Simulation summary

| Crystal | Space group | Case | Functional | Remark | Calculated band gap [eV] | measured |
|---|---|---|---|---|---|---|
| C4CuN4Ni | Cmcm, No. 63 | - | rev-vdW-DF2+U | - | 1.87 | band gap 2.7 eV (powder, diffuse reflectance edge) |
| Al3Cu2 | I4/mmm, No. 139 | 4 GPa | AM05 | - | 0.00 | - |
| La4O4Se3 | Amm2, No. 38 | biaxially strained by -1.6% in the (010) plane | HSE06 | - | 1.91 | unstrained La4O4Se3 (Amm2): optical gap 1.9 eV (roughly, at an unstated temperature, by diffuse reflectance) |
| EuMn2Sb2 | P-3m1, No. 164 | - | HSE06 | not the ground state | 0.00 | - |